Computed values

Task: estimate the SevenNet-0 (machine-learned potential) result for tetragonal strontium zirconium lead oxide (Sr2ZrPbO6) (P4mm, No. 99).
Answer: elastic stiffness constant C44 17.73 GPa, Hill-averaged Poisson ratio 0.345, aggregate compressional wave velocity V_P 4.985 km/s, isotropic aggregate V_S 2.422 km/s and Debye temperature Θ_D from the average sound velocity 325.4 K

Q: What does DFT-LDA give for 2H-SiC (P63mc, No. 186)?
A: The frequency of the lowest Γ-point optical mode (negative values denote imaginary frequencies) is 264.5 cm-1.

Task: estimate the MACE-MPA-0 (machine-learned potential) result for orthorhombic tantalum vanadium phosphide (TaVP2) (Imm2, No. 44).
Answer: incompressibility 202 GPa

Q: What does r2SCAN meta-GGA give for monoclinic cesium aluminum gallium sulfide (Cs2AlGaS4) (C2, No. 5) (biaxially strained by -1.2% in the (001) plane)?
A: The m_e* is 0.40 m₀.

Q: What does DFT (PBE) give for orthorhombic tantalum niobium nitride (TaNb3N4) (Pmm2, No. 25)?
A: The average volume per atom is 11 Å³/atom.

Q: What does LAK give for In2GaS3 (Immm)?
A: The DOS within ~0.2 eV of E_F is 0.254 states/eV per atom.

Q: What does r2SCAN+rVV10 give for hexagonal tantalum niobium carbide (TaNb4C5) (P-6m2, No. 187)?
A: The DOS within ~0.2 eV of E_F is 0.747 states/eV per atom.

Task: estimate the SevenNet-0 (machine-learned potential) result for rhombohedral Ni3Cu intermetallic (R-3m, No. 166).
Answer: average volume per atom 11 Å³/atom

Q: What does DFT (PBEsol) give for orthorhombic TaNiGe2Si2 (F222, No. 22)?
A: The DOS within ~0.2 eV of E_F is 0.618 states/eV per atom.

Task: estimate the DFT (PBEsol) result for trigonal Ti2CN (P-3m1, No. 164) (under uniaxial strain of +2.25% in the [0001] direction, other dimensions fixed).
Answer: DOS within ~0.2 eV of E_F 0.416 states/eV per atom and mean Fermi velocity ⟨v_F⟩ 3.730 10⁵ m/s

Q: What does r2SCAN meta-GGA give for rhombohedral YFe3 intermetallic (R-3m, No. 166)?
A: The DOS within ~0.4 eV of E_F is 0.692 states/eV per atom, the spin polarization P close to the Fermi level is -48.90 % and the maximum spin magnetic moment on a single atom is 2.568 μB.
In the lab, it shows an ordered moment of 1.77 μB (polycrystal, for Fe, 2 K, mean over Fe sites).

Q: What does GW (G0W0 from PBE) give for hexagonal Li3Bi intermetallic (P63/mmc, No. 194) (uniaxial strain ε = -0.8% along [0001])?
A: The calculated electronic band gap is 0.8 eV.
When unstrained Li3Bi (Fm-3m) is measured, the band gap is 0.7 eV (thermal gap).

Q: What does DFT (PBE) give for monoclinic CoPtGeSi (P21, No. 4) (uniaxial strain ε = -2.4% along [100])?
A: The DOS within ~0.2 eV of E_F is 0.529 states/eV per atom, the energy difference ΔE with respect to the unstrained lattice is 2.492 meV per atom and the uniaxial stress (tension positive) is -2.320 GPa.

Task: estimate the PBE+D3(BJ) result for monoclinic In6TeSSe4 (Cm, No. 8).
Answer: ΔH_f -0.5 eV atom⁻¹

Task: estimate the DFT (PBE) result for ZnO (F-43m).
Answer: incompressibility 128 GPa
Measurements on ZnO (P63mc) find a bulk modulus of 139.4 GPa (adiabatic).

Q: What does HSE06 hybrid DFT give for trigonal Pb2Zn2S3Se (P3m1, No. 156) (constrained to the Cd2Zn2S3Se lattice)?
A: The calculated electronic band gap is 1.2 eV.

Q: What does DFT-LDA give for tetragonal ZrSiS (P4/nmm, No. 129) (+1% biaxial (001) strain at constant perpendicular cell length)?
A: The average nearest-neighbor distance ⟨d_NN⟩ is 2.589 Å, the shortest S–X distance (X in the first shell) is 2.637 Å and the largest S–ligand distance in the first coordination shell is 2.788 Å.

Task: estimate the AM05 result for B2 FeCo (Pm-3m, No. 221).
Answer: DOS within ~0.2 eV of E_F 0.773 states/eV per atom, mean Fermi velocity ⟨v_F⟩ 3.193 10⁵ m/s, spin polarization P close to the Fermi level -62.59 % and maximum spin magnetic moment on a single atom 2.748 μB
Experimentally, it has an ordered moment of 3 μB (CuZn type, for Fe, ordered state).

Task: estimate the MEAM (force field) result for orthorhombic Mn2FeCo intermetallic (Pmm2, No. 25) (uniaxial strain ε = -2% along [001]).
Answer: average volume per atom 12 Å³/atom

Q: What does DFT (PBE) give for trigonal Sn3Ge3Si2 (P3m1, No. 156) (external pressure of 3 GPa)?
A: The average volume per atom is 26 Å³/atom.

Task: estimate the rev-vdW-DF2 result for hexagonal SbB3N4 (P-6m2, No. 187).
Answer: crystal density 3.855 g/cm3, average nearest-neighbor distance ⟨d_NN⟩ 1.737 Å, a-axis length 3.007 Å, unit cell dimension c 11.56 Å and average Sb-site bond length (3 nearest neighbors) 1.736 Å

Task: estimate the MACE-MPA-0 (machine-learned potential) result for hexagonal Ni3AgBi intermetallic (P-6m2, No. 187).
Answer: frequency of the lowest Γ-point optical mode (negative values denote imaginary frequencies) 27.38 cm-1

Task: estimate the DFT (PBEsol) result for monoclinic Cu2Ga2S3Se (C2, No. 5).
Answer: average volume per atom 19 Å³/atom

Q: What does HSE06 hybrid DFT give for zinc-blende CdS (F-43m)?
A: The calculated electronic band gap is 2.2 eV.
Measurements on it find a band gap of 2.42 eV (sphalerite, 298 K).